Calculated properties

## Na4Al3Si3O12Cl (P-43n)
r2SCAN+rVV10 results
B: 61 GPa
modulus of elasticity in shear: 30 GPa
E: 77 GPa
measured: bulk modulus = 49 GPa (sodalite)

## wurtzite lithium fluoride (P6_3mc)
r2SCAN results
B: 58 GPa
modulus of elasticity in shear: 22 GPa
E: 58 GPa
measured: LiF (Fm-3m): bulk modulus = 69.6 GPa, shear modulus = 51.5 GPa (isotropic-solid value), Young's modulus = 91 GPa

## rhombohedral Cs4MgBr6 (R-3c)
r2SCAN results
B: 13 GPa
modulus of elasticity in shear: 8 GPa
E: 19 GPa

## tetragonal Na5PrW4O16 (I4_1/a)
r2SCAN results
B: 36 GPa
modulus of elasticity in shear: 18 GPa
E: 46 GPa

## Ti3Ir2PdGa3 (P-62m)
r2SCAN results
B: 185 GPa
modulus of elasticity in shear: 86 GPa
E: 224 GPa

## cubic MgZr3N4 (Pm-3m)
r2SCAN results
B: 245 GPa
modulus of elasticity in shear: 176 GPa
E: 425 GPa

## hexagonal Y2Be3Si9O24 (P6/m)
r2SCAN results
B: 143 GPa
modulus of elasticity in shear: 60 GPa
E: 157 GPa

## LiPO3 (Cc)
r2SCAN+rVV10 results
B: 41 GPa
modulus of elasticity in shear: 21 GPa
E: 53 GPa
measured: LiPO3 (amorphous): bulk modulus = 35.1 GPa (293 K), Young's modulus = 46.3 GPa (293 K)

## rhombohedral Mo3Te4 (R-3)
r2SCAN+rVV10 results
B: 43 GPa
modulus of elasticity in shear: 15 GPa
E: 41 GPa

## double perovskite Ba2ScTaO6
r2SCAN results
B: 163 GPa
modulus of elasticity in shear: 103 GPa
E: 255 GPa

## KNa(N3)2 (P4/mcc)
r2SCAN results
B: 29 GPa
modulus of elasticity in shear: 16 GPa
E: 40 GPa